First-principles data

At the PBE level, trigonal Cd2SeTe (#156) shows a volume of 33.2 A^3/atom.

At the PBE level, orthorhombic TaWO4 (#65) shows a volume of 11.5 A^3/atom.

According to r2SCAN, trigonal YAlN2 (#156) has a hole eff. mass (directional harmonic avg.) of 1.729 m_e.

According to CHGNet 0.3.0 (machine-learned potential), cubic RuSi2 (#225) (fixed CoSi2 cell) (remark: without LO-TO splitting) has a highest optical phonon frequency at Γ of 175 1/cm.

At the PBEsol level, SrPtBi (P-6m2) (at 2 GPa) shows a volume of 25.7 A^3/atom.

At the PBE level, monoclinic Pb6HgZnSe8 (#10) shows a minimum distance from Hg to its nearest neighbors of 2.535 Å and a largest Hg–ligand distance in the first coordination shell of 2.535 Å.

At the GW (G₀W₀@LDA) level, trigonal ZnBe2N2 (#164) shows a calculated energy gap of 4.78 eV.

At the PBEsol0 level, HfPtSi (F-43m) shows a calculated energy gap of 2.60 eV.

At the PBE level, tetragonal Pb2ZnN2 (#139) (at p = 10 GPa) shows a calculated energy gap of 0.00 eV.

At the MACE-MPA-0+D3(BJ) (machine-learned potential) level, a sheet of BiSbS3 (remark: without LO-TO splitting) shows a highest optical phonon frequency at Γ of 315 1/cm.

Experimentally, MgZn3O4 (alloy, P63mc) has a band gap of 3.83 eV (film, optical absorption). At the HSE06@PBE level, trigonal MgZn3O4 (#156) ((0001) in-plane biaxial strain of -2%) shows a calculated E_g (direct) of 2.989 eV.

According to GW (G₀W₀@PBE), trigonal Cu2ScGaO4 (#164) has a calculated energy gap of 2.20 eV.

At the PBEsol level, trigonal Au3Ag2Cu2Al2 (#156) (at p = 1.5 GPa) shows a lattice parameter a of 4.369 Å, a c-axis lattice parameter of 8.184 Å, a density ρ of 12.12 g/cm3, an average distance from each atom to its closest neighbor of 2.619 Å, a minimum distance from Cu to its nearest neighbors of 2.528 Å and a largest Cu–ligand distance in the first coordination shell of 3.165 Å.

At the GW (G₀W₀@PBE) level, trigonal CaZnO2 (#156) shows a calculated E_g (direct) of 3.106 eV.

When unstrained NbAl3 (DO22, I4/mmm) is measured, the density is 4.5 g/cm³ (approximate). When unstrained NbAl3 (I4/mmm) is measured, a = 3.845, c = 8.601 Å (diffraction). According to PBEsol, D022 NbAl3 (I4/mmm) (+3.6% uniaxial strain along [001]) has a lattice parameter a of 3.807 Å, a c-axis lattice parameter of 8.875 Å, a density ρ of 4.489 g/cm3, an average distance from each atom to its closest neighbor of 2.692 Å, a minimum distance from Nb to its nearest neighbors of 2.692 Å and a largest Nb–ligand distance in the first coordination shell of 2.923 Å.

According to r2SCAN, monoclinic InAl3N4 (#8) (+3% [010] uniaxial strain, lateral dimensions fixed) has an average distance from each atom to its closest neighbor of 1.932 Å, a minimum distance from N to its nearest neighbors of 1.866 Å and a largest N–ligand distance in the first coordination shell of 2.139 Å.